- Co2NiSi3 (P-3m1), (11-20) surface, 7.8 Å film: r²SCAN+rVV10 surface energy 1.23 J/m2
- VNi2Zn (P4/mmm): DFT-HSE06 density of states within about 0.4 eV of the Fermi level 0.428 states/eV per atom
- Ta2NiPd3Au2 (C222): EAM (force field) (remark: doubtful: it relaxed to a cell whose proportions differ from the given one's by over 8%) volume 16.2 Å³/atom
- Ca5Mg (P-6m2): MVS density of states within about 0.2 eV of the Fermi level 1.033 states/eV per atom
- Ti4N3 (R-3m), S substituting for N (site 2 of 2), 1 in 12: DFT-r2SCAN lattice constant a 3.034 Å, lattice constant c 29.16 Å, mean distance from the doped site to its 6 nearest neighbours 2.277 Å, change in volume per atom 3.666 %
- Lu2InF7 (Cmmm): B3LYP onset of strong absorption (10 per μm) 6.045 eV, reflectance at 589 nm 5.278 %, refractive index at 589 nm 1.597, extinction coefficient at 589 nm 0.000, refractive index at 193 nm 2.195, extinction coefficient at 193 nm 0.413
- GeSe, sheet: HISS (remark: doubtful) ionization energy 6.37 eV
- Mg5Pd(101) surface (P4/mmm), t_film = 12.4 Å: DFT-r2SCAN work function 3.59 eV
- Ga4P3Sb(010) surface (Cm), t_film = 4.0 Å: HISS+SOC computed smallest direct gap 2.784 eV
- ScAlN2 (R3m), C-on-N substitution (next to 4 Sc), site fraction 1/16: AM05 net spin moment of the cell 0.998 μB, largest spin moment on one atom 0.320 μB
- MoRuNi, (010) slab, about 8 Å thick, orientation given in the ordered crystal's axes, with iridium in place of the outermost nickel: BEEF-vdW work function 5.24 eV
- NiCu4 (I4/mmm): DFT-HSE06 density of states within about 0.2 eV of the Fermi level 0.314 states/eV per atom
- D03 triiron aluminide, Au-on-Al substitution, site fraction 1/8: DFT-PBEsol substitution energy 1.86 eV
- HfSn2PtSe8, Sb-on-Sn substitution (site 2 of 2) in a sheet, site fraction 1/6: DFT-r2SCAN work function 5.54 eV
- EuIn2Ir4Ge4(001) surface (I-42m), t_film = 8.7 Å: SevenNet-0 (machine-learned potential) surface energy 0.76 J/m2
- Li2CdTl(110) surface (F-43m), t_film = 9.5 Å: MACE-MPA-0 (machine-learned potential) surface energy 0.51 J/m2
- Ca4Pt2Pd, (0001) slab, about 8 Å thick, orientation given in the ordered crystal's axes, with strontium in place of the outermost calcium: DFT-PBEsol (remark: doubtful) work function 2.34 eV
- Ni3B (P1), Co substituting for Ni (next to 3 B and 10 Ni), 1 in 24: DFT-HSE06 (remark: doubtful: it includes the strain energy of another functional's geometry) substitution energy -1.70 eV
- TaPt3Ni(110) surface (C2/c), t_film = 8.5 Å: DFT-HSE06 density of states within about 0.2 eV of the Fermi level 0.581 states/eV per atom
- ScFeRuCP (Cmc21): DFT-r2SCAN mean distance from Ru to its nearest neighbour 1.863 Å
- Sn2GeSi(110) surface (I-42d), 6.4 Å thick hydrogen-passivated film: HISS computed smallest direct gap 2.208 eV
- MnAsS4 (C2/m), sheet, 1 layer: DFT-r2SCAN work function 5.68 eV
- SrPdAgAs2 (P4/nmm): vdW-DF density of states within about 0.2 eV of the Fermi level 0.294 states/eV per atom
- LaInAl (P31m), neutral In on the Al site (next to 6 In and 3 La), 27-atom supercell: DFT-PBEsol density of states within about 0.4 eV of the Fermi level 0.637 states/eV per atom
- LaRhGa(10-10) surface (P-62m), t_film = 6.1 Å: DFT-PBEsol surface energy 1.21 J/m2
- SrMo8C9 (R3m), far pair: r²SCAN-L density of states within about 0.4 eV of the Fermi level 0.488 states/eV per atom
- Sc8PdCu2 (C2/m): DFT-r2SCAN energy of formation -0.29 eV/atom
- MoCu(110) surface (P4/mmm), t_film = 7.2 Å: DFT-PBEsol work function 4.38 eV
- Hf3In4 (P4/mbm), (110) surface, 14.3 Å film: DFT (LDA) density of states within about 0.2 eV of the Fermi level 0.822 states/eV per atom
- Y3IrPd2Al3 (P31m), neutral Y-on-Al antisite, 27-atom cell, from the pure elements: DFT-r2SCAN defect formation energy 1.25 eV
- m-lanthanum vanadate, H-on-O substitution (site 1 of 4), site fraction 1/16: HISS computed widest gap near the Fermi level 3.971 eV, computed gap between filled and empty levels 3.971 eV, net spin moment of the cell 1 μB, largest spin moment on one atom 0.743 μB; vs experiment: LaVO4 (P21/c): optical gap 3.4 eV (roughly, from a Tauc plot that assumes an indirect gap, at room temperature, by diffuse reflectance, on a polycrystal)
- WCr2BiO8 (Cmmm), neutral vacancy on the O sublattice (next to 2 Cr), 24-atom supercell: DFT-PBEsol largest shift of a host atom 0.865 Å